At the PBE+U level, AuVF4 [Pmmn] shows a largest spin moment on one atom of 1.890 μB.

In the lab, IrLi2O3 (Fddd) shows an ordered moment of 0.47 μB (for Ir, for a moment that rotates on an ellipse, at 5.6 K, by neutron diffraction, on a powder). At the DFT-LDA level, IrLi2O3 [C2/m] shows a largest spin moment on one atom of 0.529 μB.

At the PBE+U level, La2Mn2O9Sn [C2/m] shows a largest spin moment on one atom of 3.230 μB.

According to DFT (PBEsol), CrFe3O6 [R3] ((0001) plane strained biaxially by +1%) has a largest spin moment on one atom of 3.654 μB.

According to DFT (PBE), GdLaO3 [P3m1] ((0001) plane strained biaxially by +2%) has a largest spin moment on one atom of 6.775 μB, an energy relative to the unstrained cell of 8.579 meV/atom and a mean in-plane stress, positive in tension of 4.444 GPa.

At the r2SCAN meta-GGA level, spherocobaltite (CCoO3) (uniaxially strained by +3% along [0001]) shows a largest spin moment on one atom of 2.591 μB, an energy relative to the unstrained cell of 3.167 meV/atom and a uniaxial stress, positive in tension of 3.649 GPa.

According to revTPSS, CrNbO4 [I-4m2] ((001) plane strained biaxially by +2%) has a largest spin moment on one atom of 2.797 μB.

At the r2SCAN meta-GGA level, Cr2Lu2O7 [I4_1/amd] shows a largest spin moment on one atom of 2.100 μB.

At the DFT (PBE) level, Ni4O8SiTi [F-43m] shows a largest spin moment on one atom of 1.541 μB.

At the vdW-DF-C09 level, CrO4Ta [I4_1md] shows a largest spin moment on one atom of 2.662 μB.

According to r2SCAN meta-GGA, F6FeInRb2 [Fm-3m] has a largest spin moment on one atom of 4.240 μB.

According to PBE+U, FeMnNa2O3 [P2_12_12_1] has a largest spin moment on one atom of 4.510 μB.

According to DFT (PBEsol), MnS3Sr [P6_3mc] has a largest spin moment on one atom of 2.691 μB.

According to r2SCAN meta-GGA, Cs2CuF6Mn [R3m] has a largest spin moment on one atom of 4.600 μB.

When unstrained MnS (α, Fm-3m) is measured, the ordered moment is 5 μB (for Mn, low temperature, neutron diffraction). According to DFT (PBEsol), MnS [Cmc2_1] (uniaxially strained by -1.5% along [100]) has a largest spin moment on one atom of 3.763 μB, an energy relative to the unstrained cell of 0.813 meV/atom and a uniaxial stress, positive in tension of -0.721 GPa.

According to rev-vdW-DF2, Cl2Mn [C2/m] (uniaxially strained by +2% along [100]) has a largest spin moment on one atom of 4.405 μB, an energy relative to the unstrained cell of 1.195 meV/atom and a uniaxial stress, positive in tension of 0.985 GPa.

According to DFT (PBE), MgMnOSe [Pm] ((010) plane strained biaxially by +2%) has a largest spin moment on one atom of 3.911 μB, an energy relative to the unstrained cell of 5.123 meV/atom and a mean in-plane stress, positive in tension of 2.728 GPa.

At the DFT (PBE) level, Al4NiSbTi10 [I422] shows a largest spin moment on one atom of 0.000 μB.

According to PBE+U, FeLi3O8P2 [P2_1/m] has a largest spin moment on one atom of 4.330 μB.

According to r2SCAN meta-GGA, B2LuO6V [R-3] has a largest spin moment on one atom of 1.870 μB.

According to PBE+U, Lu3NiO6 [Cmc2_1] has a largest spin moment on one atom of 2.040 μB.

According to DFT (PBEsol), As2Cl12Cs4Ni [R-3m] has a largest spin moment on one atom of 1.353 μB.

At the DFT (PBE) level, IK2MnP [Ima2] (in the ferromagnetic phase) shows a largest spin moment on one atom of 3.963 μB.

In experiments on unstrained La2LiO6Ru (P21/c), the ordered moment is 2.2 μB (powder, for Ru, neutron diffraction). According to PBE+rVV10L, double perovskite La2LiO6Ru ((010) plane strained biaxially by -2.25%) has a largest spin moment on one atom of 1.892 μB.

When Ni2MnGa (Fm-3m) is measured, the ordered moment is 2.27 μB (for Mn, 230 K, Mn on Mn site). According to r2SCAN meta-GGA, Ni2MnGa [Fm-3m] has a largest spin moment on one atom of 3.654 μB.

At the DFT (PBE) level, a free-standing 2D crystal of CrIO (remark: not the ground state) shows a largest spin moment on one atom of 2.919 μB.

When unstrained CrCuO2 (R-3m) is measured, the ordered moment is 2.8 μB (single crystal, for Cr, 5 K, neutron diffraction). According to DFT (PBEsol), CrCuO2 [C2/m] ((001) plane strained biaxially by +0.5%) has a largest spin moment on one atom of 2.675 μB, an energy relative to the unstrained cell of 0.205 meV/atom and a mean in-plane stress, positive in tension of 0.955 GPa.

At the r2SCAN meta-GGA level, NaNi6O13Ti2 [R-3] shows a largest spin moment on one atom of 1.150 μB.

At the PBE+U level, F4MnSn [C2/c] shows a largest spin moment on one atom of 4.660 μB.

At the PBEsol+U level, HfO4V [Cm] shows a largest spin moment on one atom of 1.064 μB.

According to DFT-LDA, Bi2FeLaO6 [R3] has a largest spin moment on one atom of 4.073 μB.

According to DFT (PBE), CoCs3F6 [Fm-3m] (remark: not the ground state) has a largest spin moment on one atom of 3.003 μB.